compound, symmetry, case, theory, remark, result, measured
monoclinic WMoS4, Pm, -1% biaxial strain in the (001) plane, GW (G0W0 from PBE), -, calculated energy gap 1.27 eV, "unstrained WMoS4 (alloy, P63/mmc): band gap = 1.4 eV (photoluminescence at ambient conditions)"
YGaN2, P3m1, at 3 GPa, AM05, -, calculated energy gap 0.95 eV, -
orthorhombic HfTiC2, Pmmn, -, SevenNet-l3i5 (machine-learned potential), -, average volume per atom 11.4 Å^3/atom, -
WV3O8, Pmmm, -, PW91, -, electronic DOS in a window of about ±0.4 eV centered on the Fermi energy 0.491 states/eV per atom; spin polarisation near the Fermi level 78.29 %; maximum atom-resolved spin moment 1.567 μ_B, -
Na2OsO4, P-62m, -, PBE, -, calculated min. direct gap 0.300 eV, -
Pd, Fm-3m, -, PBEsol, -, "C44 77.80 GPa; speed of sound (shear waves, polycrystal) 2.109 km/s; Debye temperature derived from elastic moduli 290.1 K", "C44 = 71.37 GPa (single crystal, 293 K, ultrasonic), transverse speed of sound = 1932 m/s (polycrystal, 293 K), Debye temperature = 275 K (from elastic constants, elastic constants extrapolated to 0 K)"
cubic MgPtAgGa, F-43m, at 4 GPa, PBEsol, -, a 6.271 Å; mass density 10.69 g cm⁻³; avg. NN distance r_NN 2.715 Å; minimum first-shell coordination distance d_min of Pt 2.715 Å; largest Pt–ligand distance in the first coordination shell 2.715 Å; ΔV/V_0 -2.902 %, -
hexagonal Ru3Co, P-6m2, -, PBEsol, doubtful, electronic DOS in a window of about ±0.2 eV centered on the Fermi energy 1.198 states/eV per atom; average Fermi velocity 3.621 10⁵ m/s; maximum atom-resolved spin moment 0.000 μ_B; ħω_p (directional average) 6.513 eV; Drude ħω_p (ab-plane component) 6.815 eV; unscreened plasma frequency along c 5.863 eV, -